Simulation summary

crystal & symmetry & system & functional & remark & result & experimental value \\
\hline
tetragonal Ta$_4$CoSi & I422, no. 97 & uniaxially strained by -1.6% along [110] & HSE & - & lowest q = 0 optical phonon frequency ν$_{opt}$ (minus sign if imaginary) 82.28 cm⁻¹ & - \\
tetragonal AgAl & P4/mmm, no. 123 & - & LAK & - & average volume per atom 17.6 Å³ per atom & AgAl (R-3m): volume 17.18 Å³/atom (diffraction) \\
SrSnP2O8 & P-3 & - & HSE & - & average volume per atom 13.1 Å³ per atom & SrSnP2O8 (C2/c): volume 13.23 Å³/atom (293 K, diffraction) \\
orthorhombic Co$_4$Ni & Immm, no. 71 & under biaxial strain of +1.2% in the (100) plane & r²SCAN & - & electronic density of states near the Fermi level (within about 0.2 eV) 0.871 states/eV per atom; spin polarisation of the electronic states near the Fermi level -68.29 %; largest on-site spin moment 1.984 Bohr magnetons; energy difference ΔE with respect to the unstrained lattice 4.182 meV/atom; mean biaxial stress (tension positive) 5.160 GPa & - \\
monoclinic ZrMoS$_4$ & Pm, no. 6 & - & rVV10 & - & average volume per atom 20.3 Å³ per atom & - \\
orthorhombic Pb$_2$ZnO$_3$ & Immm, no. 71 & - & GGA-PBEsol & - & effective mass of electrons 0.19 m_0 & - \\
trigonal Mg$_3$In$_2$ & P$\bar{3}$m1, no. 164 & - & PET-MAD-S 1.6 (machine-learned potential) & - & average volume per atom 24.9 Å³ per atom & - \\
BaPbBO3Br & P3 & - & DFT-LDA & doubtful & direction-averaged hole mass m$_h$ (harmonic mean) 1.876 m_0 & - \\
tetragonal MgZnO$_2$ & I4$_1$/amd, no. 141 & - & SevenNet-0 (machine-learned potential) & - & average volume per atom 9.9 Å³ per atom & - \\
tetragonal NbTiN & P4/nmm, no. 129 & - & r²SCAN & - & average volume per atom 13.0 Å³ per atom & - \\
monoclinic BaGeAs$_2$O$_8$ & C2/m, no. 12 & - & vdW-DF3-opt2 & - & calculated energy band gap 3.08 eV & - \\
CdAt2 & R-3m & at 1 GPa & HSE06+D3 & - & average volume per atom 37.4 Å³ per atom & - \\
tetragonal Mg$_4$Mn$_4$Si$_3$Ge & I4mm, no. 107 & uniaxially strained by +1% along [110] & r²SCAN & not the ground state; doubtful: the cells may be in different spin or electronic states, so their differences needn't come from the stated change & ⟨ε$_⊥$⟩ 1.284 % & - \\
orthorhombic Ti$_2$N$_2$O & Cmc2$_1$, no. 36 & - & r²SCAN & - & average ε$_∞$ 5.517; direction-averaged n(0) 2.349 & - \\
Zr8CuAgGa2 & P422 & - & HISS & - & average volume per atom 20.3 Å³ per atom & - \\
orthorhombic BaZnPt$_2$O$_6$ & Amm2, no. 38 & - & r²SCAN & without LO-TO splitting & highest optical phonon frequency at Γ 692 cm⁻¹ & - \\
tetragonal Mg$_2$CuAlSe$_4$ & I$\bar{4}$2m, no. 121 & under biaxial strain of +3% in the (100) plane & PET-OMAD-S (machine-learned potential) & - & energy difference ΔE with respect to the unstrained lattice 7.082 meV/atom; mean biaxial stress (tension positive) 1.558 GPa & - \\
trigonal CsSrBiBr$_6$ & P312, no. 149 & biaxially strained by +1.6% in the (11$\bar{2}$0) plane, cell otherwise fixed & HISS & - & calculated energy band gap 4.83 eV & - \\
monoclinic Mg$_3$Hf$_5$ZrN$_3$ & Cm, no. 8 & - & GGA-PBEsol & - & electronic density of states near the Fermi level (within about 0.4 eV) 0.558 states/eV per atom; shear modulus (VRH average) 48.22 GPa; Young's modulus (Voigt–Reuss–Hill average) 126.3 GPa; highest Gamma-point phonon wavenumber of the calculated cell 540.9 cm⁻¹; E$_{mix}$ (ref. MgZr$_2$N and MgHf$_2$N, both C2/m) -0.790 meV/atom; Poisson's ratio (Voigt–Reuss–Hill average) 0.310 & - \\
monoclinic SnHfV$_2$S$_8$ & P2/m, no. 10 & fixed SnHfNb$_2$S$_8$ cell & rVV10 & - & calculated energy band gap 0.00 eV & - \\
monoclinic Cd$_3$Ge$_3$S$_2$Se$_2$Te$_2$ & Cm, no. 8 & - & GGA-PBEsol & doubtful: differences from other cells or methods may come from unequal k-meshes, smearings or other settings & lowest q = 0 optical phonon frequency ν$_{opt}$ (minus sign if imaginary) -48.04 cm⁻¹ & - \\
orthorhombic LuNbO$_4$ (lutetium orthoniobate) & Cmc2$_1$, no. 36 & - & r²SCAN & - & static dielectric constant ε$_0$ 29.9 & LuNbO4 (C2/c): static permittivity 17.4 (ceramic, microwave frequency (GHz)) \\
monoclinic Ti$_3$Nb$_2$AlRu$_6$ & C2/m, no. 12 & - & AM05 & doubtful: it includes the strain energy of another functional's geometry & E$_{mix}$ (ref. TiNbRu$_2$ and TiAlRu$_2$, both P4/mmm) -60.37 meV/atom & - \\
rhombohedral InAl$_3$P$_2$Sb$_2$ & R3m, no. 160 & biaxially strained by +1.5% in the (0001) plane, cell otherwise fixed & PET-OMat-S (machine-learned potential) & - & lowest q = 0 optical phonon frequency ν$_{opt}$ (minus sign if imaginary) 42.63 cm⁻¹ & - \\